When rock-salt SrS [Fm-3m] is calculated with DFT (PBEsol) (remark: without LO-TO splitting), the maximum zone-center phonon frequency (no LO-TO splitting) is 185 cm⁻¹. In experiments on SrS (Fm-3m), the zone-centre TO phonon is 185 cm⁻¹.
When hexagonal Li3Sb is calculated with TASK, the calculated lowest direct bandgap is 2.989 eV. Measurements on Li3Sb (Fm-3m) find a smallest direct gap of 3.1 eV (film, optical).